Computed values

- ScIn3S6 (R32), R32 order with 38% unlike pairs: vdW-DF-cx (remark: doubtful: it includes the strain energy of another functional's geometry) heat of formation -1.12 eV atom⁻¹
- Fe₅Pt₄Ni (P4/mmm, no. 123), +1.5% uniaxial deformation along [001]: HSE12s calculated electronic band gap 0.00 eV
- WMoS3Se, sheet, -2% uniaxial strain in its plane, at right angles to a shortest lattice vector: revTPSS calculated minimum direct energy gap 1.743 eV
- MoCrGaC (P3̄m1, no. 164): LDA (remark: doubtful: it includes the strain energy of another functional's geometry) heat of formation -0.18 eV atom⁻¹
- Mg₂Au₂Ga (P4/mbm, no. 127): rev-vdW-DF2 calculated electronic band gap 0.00 eV
- SiC (P3m1, no. 156), -1% uniaxial deformation along [11̄00]: PET-OMAD-S (machine-learned potential) volume per atom 10.3 Å³/atom; vs observed: unstrained SiC (R3m): volume = 10.33 Å³/atom (diffraction)
- Cs₂LuScTe₄ (R3̄m, no. 166): r2SCAN heat of formation -1.53 eV atom⁻¹
- HfTi₇O₁₆ (P1, no. 1), -1% uniaxial deformation along [001]: GFN1-xTB (tight binding) volume per atom 9.8 Å³/atom
- TiMoN₂ (P4/mmm, no. 123): LDA+SOC electronic density of states near the Fermi level (within about 0.2 eV) 0.570 states/eV per atom
- Sc₂FeAl₄Sn₂ (I4/mmm, no. 139): vdW-DF-cx heat of formation -0.50 eV atom⁻¹
- Li₂CdSiS₃Te (Cm, no. 8): PET-MAD-S 1.6 (machine-learned potential) (remark: without LO-TO splitting) highest phonon wavenumber at q = 0 (without LO–TO splitting) 506 cm-1
- Pd₅Ag₂As (I4/mmm, no. 139): SCAN+rVV10 electronic density of states near the Fermi level (within about 0.2 eV) 0.484 states/eV per atom